PBE predicts that In2AgSn [#164] has an E_form of 0.05 eV atom⁻¹.

LDA predicts that RbKAl2F8 [#65] has an E_form of -3.59 eV atom⁻¹.

r2SCAN gives NaTl-type LiAl an E_form of -0.21 eV atom⁻¹. In experiments on it, the formation enthalpy is -48.1 kJ/mol (298 K).

r2SCAN+rVV10 predicts that TaSnS3Se [#156] (remark: doubtful: it includes the strain energy of another functional's geometry) has an E_form of -0.81 eV atom⁻¹.

PBEsol predicts that Cd4Rh2HgSi [#160] (remark: doubtful: it includes the strain energy of another functional's geometry) has an E_form of -0.04 eV atom⁻¹.

LDA predicts that SnSiC2 [#156] has an E_form of 0.44 eV atom⁻¹.

PBE+D3(BJ) predicts that CdSnO3 [#155] has an E_form of -1.44 eV atom⁻¹.

PBE predicts that BiAlSe3 [R3c] has an E_form of -0.51 eV atom⁻¹.

PBEsol gives Cr3Re [#123] an E_form of 0.04 eV atom⁻¹.

LDA gives MoFeNi [#156] (remark: doubtful: it includes the strain energy of another functional's geometry) an E_form of 0.22 eV atom⁻¹.

rSCAN gives MnP-type PtGe [#62] (remark: doubtful: it includes the strain energy of another functional's geometry) an E_form of -0.46 eV atom⁻¹. Experiment gives PtGe (Pnma) a formation enthalpy of -91 kJ/mol (by direct synthesis calorimetry).

PBE+U gives La2NiGeO6 [#148] an E_form of -2.88 eV atom⁻¹.

SCAN predicts that InGa3P4 [P3m1] (remark: doubtful: it includes the strain energy of another functional's geometry) has an E_form of -0.39 eV atom⁻¹.

MACE-MPA-0 (machine-learned potential) predicts that a free-standing 2D crystal of PbGeSe2Te (remark: doubtful: it includes the strain energy of another functional's geometry) has an E_form of -0.17 eV atom⁻¹.

PBEsol gives double perovskite Cs2AgSbCl6 (remark: doubtful: it includes the strain energy of another functional's geometry) an E_form of -1.33 eV atom⁻¹.

PET-OMAD-S (machine-learned potential) predicts that Zn7SeTe6 [#166] has an E_form of -0.20 eV atom⁻¹.